DFT results

MoHfCP (P3m1) by r2SCAN meta-GGA => ΔH$_f$ -0.53 eV atom⁻¹
potassium tetrabromoplatinate(II) (P4/mmm), -1% equibiaxial strain in (001) by r2SCAN meta-GGA => volume per atom 33.5 Å³ per atom
MgKP (P4/nmm) by GGA-PBEsol => C44 15.49 GPa, ω$_{max}$(Γ) of the simulation cell 341.7 1/cm, ν$_{VRH}$ 0.227, polycrystalline longitudinal sound velocity 5.357 km/s, aggregate shear-wave velocity V$_S$ 3.183 km/s, θ$_D$ from elastic constants 361.2 K
InNaSe$_2$ (I4/mcm) by HSE06@PBE => computed E$_{gap}$ 2.13 eV
dolomite MgCaC$_2$O$_6$, external pressure of 12 GPa by GGA-PBEsol => B$_0$ 151 GPa [experiment: MgCaC2O6 (dolomite, R-3) at ambient pressure: bulk modulus = 95 GPa]
OsAl2 (I4/mmm), +1% biaxial strain in the (110) plane, other dimensions held by HSE06@PBE => computed minimum direct band gap 1.972 eV
HfSiC$_2$ (R3m), +2.4% equibiaxial strain in (0001) by r2SCAN meta-GGA => lattice strain Δd/d$_0$ of the (0001) planes -1.240 %
zinc blende ZnS (F$\bar{4}$3m), -1.2% equibiaxial strain in (001) by SevenNet-0 (machine-learned potential) (remark: without LO-TO splitting) => highest optical phonon frequency at Γ 237 1/cm [experiment: unstrained ZnS (F-43m): highest zone-centre phonon = 277.5 cm⁻¹ (16 K, Raman scattering)]
In2AlP3 (I-4m2) by GFN1-xTB (tight binding) => volume per atom 24.6 Å³ per atom
TiSi$_3$C$_4$ (P3m1) by GFN1-xTB (tight binding) => computed minimum direct band gap 0.956 eV
cassiterite (tin dioxide), -2.4% equibiaxial strain in (001) by GGA-PBEsol => a-axis length 4.661 angstrom, unit-cell parameter c 3.282 angstrom, crystal density 7.022 g cm⁻³, mean NN distance 2.024 angstrom, minimum first-shell distance around O 2.024 angstrom, longest O–neighbour distance in the first coordination sphere 2.076 angstrom [experiment: unstrained SnO2 (cassiterite, P42/mnm): density = 7 g/cm³ (synthetic); unstrained SnO2 (tetragonal, P42/mnm): a = 4.761, c = 3.201 Å (polycrystal, minority phase in sintered SnTe pellet, powder XRD Rietveld)]
C54 TiSi2 (Fddd), +1% biaxial strain in the (001) plane by BLYP => volume per atom 15.3 Å³ per atom [experiment: unstrained TiSi2 (Fddd): volume = 14.14 Å³/atom (diffraction)]